Calculated properties

yttrium bismuthide (YBi) [Pm-3m] by DFT-PBEsol => heat of formation -0.70 eV/atom; vs experiment: YBi (NaCl type, Fm-3m): formation enthalpy = -44 kcal/mol
NiAgCu2In2 [P3m1] by BLYP => heat of formation 0.07 eV/atom
InFeIr2 [Pm-3m] by MACE-MPA-0 (machine-learned potential) => heat of formation 0.02 eV/atom
GeBi2Te4 [I-4m2] by LAK (remark: doubtful: it includes the strain energy of another functional's geometry) => heat of formation 0.07 eV/atom; vs experiment: GeBi2Te4 (R-3m): formation enthalpy = -114 kJ/mol
C10H10CuN2S8 [P-1] by DFT (LDA) (remark: doubtful: it includes the strain energy of another functional's geometry) => heat of formation -0.04 eV/atom
B2 CoFe by RPA@PBEsol (remark: doubtful: it includes the strain energy of another functional's geometry) => heat of formation -0.12 eV/atom
Fe10Ga5Si [Immm] by DFT (LDA) (remark: doubtful: it includes the strain energy of another functional's geometry) => heat of formation -0.21 eV/atom
ZrMoSe4 [P2/m] by optPBE-vdW (remark: doubtful: it includes the strain energy of another functional's geometry) => heat of formation -0.83 eV/atom
SnCdSSe [Pmmn] by MS0 => heat of formation -0.39 eV/atom
Hf3Pb [Cmcm] by SevenNet-0 (machine-learned potential) (remark: doubtful) => heat of formation -0.02 eV/atom
SrIr4P3 [P4/mmm] by BLYP => heat of formation -0.62 eV/atom
Ti5NbIr6 [Immm] by rVV10 (remark: doubtful: it includes the strain energy of another functional's geometry) => heat of formation -0.81 eV/atom
YFe2Sn2 [I4/mmm] by WC (remark: doubtful: it includes the strain energy of another functional's geometry) => heat of formation -0.12 eV/atom
CsAgF3 [I4/mcm] by DFT (LDA) (remark: doubtful: it includes the strain energy of another functional's geometry) => heat of formation -2.08 eV/atom
YSn2 [P6/mmm] by SevenNet-0 (machine-learned potential) (remark: doubtful: it relaxed to a cell whose proportions differ from the given one's by over 8%) => heat of formation -0.41 eV/atom; vs experiment: YSn2 (Cmcm): formation enthalpy = -0.672 eV per atom (give or take 0.043, at room temperature, by calorimetry)
Ti3Ru3Si2Ge [P-6] by DFT (LDA) => heat of formation -0.82 eV/atom
Hg3PdGa2Al3 [P-62m] by DFT (LDA) (remark: doubtful: it includes the strain energy of another functional's geometry) => heat of formation -0.10 eV/atom
Y2CBrCl [P1] by rev-vdW-DF2 => heat of formation -1.64 eV/atom
Pt5Co2Sn [I4/mmm] by MS-B86bl (remark: doubtful: it includes the strain energy of another functional's geometry) => heat of formation -0.26 eV/atom
C3Cl3BrN2S3 [P21/m] by HSE06+D3(BJ) => heat of formation 0.14 eV/atom
Hf2Zr2N3 [R3m] by DFT-PBEsol => heat of formation -1.69 eV/atom
C4H4Br2HgN2 [C2/c] by r2SCAN+D3(BJ) => heat of formation -0.13 eV/atom
NbPd3Pt5 [Imm2] by MACE-MPA-0 (machine-learned potential) => heat of formation -0.36 eV/atom
Co2AlSi2 [P-3m1] by DFT-HSE06 => heat of formation -0.36 eV/atom